Crystal, Space group, System, Method, Remark, Result, measured
tetragonal Sr₂HfNbO₆, P4/mmm, -, SCAN, -, mean density of states in a window of roughly ±0.2 eV centred on E_F 0.228 states/eV per atom, -
trigonal CuGaSeTe, P3m1, -, PBE+D3(BJ), -, atomic volume 24.1 Å³ per atom, -
orthorhombic Ni₃Cu₃Sn₂, Pmm2, -, RPBE, -, mean density of states in a window of roughly ±0.2 eV centred on E_F 0.558 states/eV per atom, -
trigonal ZrSiC₂, P3m1, -, DFT (PBE), -, atomic volume 13.4 Å³ per atom, -
TiMo2Co2Si3, Cmcm, -, DFT (PBE), -, mean density of states in a window of roughly ±0.4 eV centred on E_F 0.530 states/eV per atom, -
rhombohedral CdZnSeTe, R3m, +1.5% axial strain in the [11̄00] direction, HSE06@PBE, -, calculated band gap 1.47 eV, -
cubic Sr₂TaSnO₆, Fm3̄m, -, DFT (LDA), -, mean density of states in a window of roughly ±0.2 eV centred on E_F 0.198 states/eV per atom, -
cubic MnFeIn₄O₈, F4̄3m, "(001) biaxial strain, ε = +1%", PW91, not the ground state, maximum atom-resolved spin moment 4.572 μB, -
monoclinic SnPtS₄, C2/m, "(001) biaxial strain, ε = +3%", DFT (LDA), -, CBM effective mass 0.42 m_e, -
triclinic ordered Hf₀.₇₅Zr₀.₂₅O₂, P1̄, "P1̄ configuration, 41% heteroatomic pairs", DFT (PBEsol), -, formation energy per atom -3.66 eV per atom, -
trigonal Se, P3₁21, -1% axial strain in the [112̄0] direction, r2SCAN+D3(BJ), doubtful: it relaxed to a cell whose proportions differ from the given one's by over 8%, hole effective mass (harmonic mean over directions) 0.367 m_e; strain energy per atom 0.172 meV per atom; applied uniaxial stress (σ > 0 for tension) -0.120 GPa, "unstrained Se (trigonal, P3121): hole mass = 1.4 m_e (density-of-states)"
orthorhombic NdOBr, Cmme, "under uniaxial strain of +1.5% in the [100] direction, other dimensions fixed", PBE0, -, net magnetic moment μ 0.00 μB/atom, -
zinc-blende ZnS, -, -, hybrid DFT (HSE06), -, calculated band gap 3.49 eV, band gap = 3.7 eV (zinc blende)
tetragonal CuSiSb₂, P4/mmm, 6 GPa, DFT (PBEsol), -, atomic volume 18.3 Å³ per atom, -
beta-Co, -, -, DFT (PBEsol), -, "elastic stiffness coefficient c12 202.5 GPa; elastic stiffness coefficient c44 171.3 GPa; maximum atom-resolved spin moment 1.690 μB; Poisson's ratio (Hill) 0.293; polycrystalline longitudinal elastic wave velocity v_l 6.597 km s⁻¹; speed of sound (shear waves, polycrystal) 3.572 km s⁻¹", "C12 = 160 GPa (298 K), C44 = 92 GPa (298 K), Poisson's ratio = 0.337 (β (fcc), 298 K); Co (P63/mmc): longitudinal speed of sound = 5.73 km/s (298 K); Co (cubic close-packed (fcc), nanocrystalline, Fm-3m): ordered moment = 1.8 μB (film, 21.6 nm, for Co, 300 K, SQUID magnetometry); Co (hcp, P63/mmc): transverse speed of sound = 3037 m/s (polycrystal)"
orthorhombic SrCaTi₂O₆, Cmmm, "(001) biaxial strain, ε = +2%", DFT (r2SCAN), doubtful, strain energy per atom 9.188 meV per atom, -
rhombohedral HfTaCSi, R3m, -, LAK, doubtful: it includes the strain energy of another functional's geometry, formation energy per atom -0.49 eV per atom, -
monoclinic InGa₂Al₃As₆, Cm, "(001) biaxial strain, ε = -1%", PET-OMat-S+D3(BJ) (machine-learned potential), -, strain energy per atom 2.121 meV per atom; mean biaxial stress (tension positive) -1.481 GPa, -
cubic TaMoW₂, F4̄3m, -, DFT (r2SCAN), without LO-TO splitting, highest Γ-point phonon frequency 233 cm⁻¹, -
wurtzite CdTe, P63mc, -, DFT (PBEsol), -, atomic volume 33.9 Å³ per atom, CdTe (F-43m): volume = 34.01 Å³/atom (diffraction)
orthorhombic Cl, Cmce, 2 GPa, PBE+D3(BJ), -, atomic volume 24.7 Å³ per atom, "Cl (Cmce) at ambient pressure: volume = 27.89 Å³/atom (55 K, diffraction)"
bcc Fe, Im3̄m, -, LAK, -, elastic stiffness coefficient c12 133.2 GPa; elastic stiffness coefficient c44 106.2 GPa; maximum atom-resolved spin moment 2.899 μB, "C12 = 136 GPa (bcc, single crystal, 300 K, adiabatic), C44 = 118 GPa (bcc, single crystal, 298 K), ordered moment = 2.22 μB (bcc, for Fe, polarised neutron diffraction)"
orthorhombic Cs₂AgInBr₃Cl₃, Cmmm, -, DFT (PBEsol), -, crystal density 4.482 g/cc; avg. NN distance r_NN 2.793 Å; unit-cell parameter a 10.68 Å; length of lattice vector b 10.91 Å; unit cell dimension c 10.62 Å, -
trigonal HfVSSe₃, P3m1, -, PBE+D3(BJ), -, unit-cell parameter a 3.529 Å; unit cell dimension c 23.36 Å; crystal density 6.573 g/cc; avg. NN distance r_NN 2.550 Å, -
rhombohedral LuAlO₃, R32, -, DFT (PBE), doubtful, unit cell dimension c 13.91 Å, -
tetragonal In₂AlPAs₂, I4̄m2, in the unit cell of In₂GaPAs₂, DFT (PBE), -, "elastic stiffness coefficient c33 84.23 GPa; elastic stiffness coefficient c44 40.88 GPa; Poisson's ratio (Hill) 0.263; polycrystalline longitudinal elastic wave velocity v_l 4.643 km s⁻¹; speed of sound (shear waves, polycrystal) 2.634 km s⁻¹; Debye temperature from elastic constants 292.2 K", -
TiCrC2, R-3m, +1.5% biaxial strain in the (11-20) plane, DFT (r2SCAN), -, mean density of states in a window of roughly ±0.2 eV centred on E_F 0.432 states/eV per atom; Fermi velocity averaged over the Fermi surface 3.136 10⁵ m/s, -
orthorhombic TiSnAs₂Se₂, Imm2, -, optB88-vdW, -, mean density of states in a window of roughly ±0.2 eV centred on E_F 0.703 states/eV per atom, -
hexagonal PCl₃, P6₃, -, SevenNet-l3i5+D3(BJ) (machine-learned potential), -, lowest optical phonon frequency at Γ (imaginary shown as negative) 31.84 cm⁻¹, -
cubic Al₂Pb, Fm3̄m, -, PW91, -, Fermi velocity averaged over the Fermi surface 8.899 10⁵ m/s, -
orthorhombic GaAlPSb, Pmm2, -, GW (G0W0@PBE), "doubtful: the step to a band edge, which was taken from another method's bands, may not hold here", calculated band gap 1.00 eV, -
rhombohedral BaAl₂B₂O₇, R32, "(0001) biaxial strain, ε = +3%", HSE06@PBE, -, calculated band gap 6.29 eV, unstrained BaAl2B2O7 (R32): optical gap = 6.19 eV